Calculated properties

2H-gallium(III) phosphide, -2.4% strain applied along the [0001] axis by LDA => calculated bandgap energy 1.0 eV [experimental value: GaP (wurtzite, P63mc): band gap 2.13 eV (nanostructure, 4 K)]
chalcopyrite copper aluminum sulfide, +3% strain applied along the [100] axis by PBE+D3(BJ) => calculated bandgap energy 1.5 eV [experimental value: unstrained CuAlS2 (chalcopyrite, I-42d): band gap 3.49 eV]
NbMo2ReS8, atomically thin sheet, under an in-plane biaxial strain of +1% by HSE06 => calculated bandgap energy 1.5 eV
ordered LiTa0.5Nb0.5O3 (No. 225), at 5 GPa by WC => calculated bandgap energy 2.0 eV
LaInO3 (R-3c), +2% uniaxial strain along [0001] by PBEsol => calculated bandgap energy 3.0 eV
InB5P6 (No. 8) by PBE => calculated bandgap energy 0.0 eV
ZrTaC2 (P4/mmm) by RPBE => calculated bandgap energy 0.0 eV
ordered Sn0.5Ge0.5S0.5Se0.5 (No. 26), +2% (001) biaxial strain, out-of-plane dimension fixed by HSE06@PBE => calculated bandgap energy 1.2 eV